Simulation summary

RuNbO4 (space group Cmmm) by PBE => D(E) averaged from about 0.2 eV below to about 0.2 eV above EF 0.562 states/eV per atom, spin polarisation near the Fermi level -45.96 %, largest atomic spin magnetic moment 0.635 μ_B
RuTiS4 (space group Cmmm), at 2.5 GPa by PBEsol => D(E) averaged from about 0.2 eV below to about 0.2 eV above EF 0.605 states/eV per atom
Nb2S5 (space group Cmmm) by PBEsol => D(E) averaged from about 0.2 eV below to about 0.2 eV above EF 0.584 states/eV per atom
GaGe2SbTe5 (space group P3m1) by rev-vdW-DF2 => D(E) averaged from about 0.2 eV below to about 0.2 eV above EF 0.299 states/eV per atom
ScNiO3 (space group P4mm), 6 GPa by PBEsol => D(E) averaged from about 0.2 eV below to about 0.2 eV above EF 0.271 states/eV per atom
In2GaP2Bi (space group P3m1), biaxially strained by -1.5% in the (0001) plane by LDA => D(E) averaged from about 0.2 eV below to about 0.2 eV above EF 0.035 states/eV per atom, ΔE vs. the undeformed cell 5.072 meV/atom, average in-plane stress (σxx + σyy)/2 (tensile > 0) -2.071 GPa
CdSnSb2 (space group P3m1), +2% strain applied along the [0001] axis by PBE+rVV10L => D(E) averaged from about 0.2 eV below to about 0.2 eV above EF 0.302 states/eV per atom, ΔE vs. the undeformed cell 2.140 meV/atom, σ_uniaxial (tensile > 0) 1.027 GPa
ZrPdSe4 (space group P2/m), -1.2% strain applied along the [001] axis by LDA => D(E) averaged from about 0.2 eV below to about 0.2 eV above EF 0.327 states/eV per atom, ΔE vs. the undeformed cell 0.640 meV/atom, σ_uniaxial (tensile > 0) -0.679 GPa
body-centered cubic Ni by MS2 => D(E) averaged from about 0.2 eV below to about 0.2 eV above EF 0.828 states/eV per atom, average band velocity magnitude at EF 5.147 10⁵ m/s, spin polarisation near the Fermi level -56.90 %, largest atomic spin magnetic moment 0.665 μ_B [observed: Ni (Fm-3m): ordered moment 0.62 μB (for Ni, neutron scattering)]
Pr3CdC (space group Pm-3m), lattice parameters set to Pr3AlC values by r2SCAN => D(E) averaged from about 0.2 eV below to about 0.2 eV above EF 3.026 states/eV per atom, spin polarisation near the Fermi level 74.84 %, largest atomic spin magnetic moment 2.104 μ_B
Ta2MoVC4 (space group C2/m), under biaxial strain of +2% in the (001) plane, other dimensions fixed by PBE => D(E) averaged from about 0.2 eV below to about 0.2 eV above EF 0.407 states/eV per atom, ΔE vs. the undeformed cell 19.29 meV/atom, average in-plane stress (σxx + σyy)/2 (tensile > 0) 14.01 GPa
Hf3Nb2N5 (space group R-3m), +1% strain applied along the [1-100] axis by PBEsol => D(E) averaged from about 0.2 eV below to about 0.2 eV above EF 0.355 states/eV per atom, ΔE vs. the undeformed cell 1.256 meV/atom, σ_uniaxial (tensile > 0) 3.428 GPa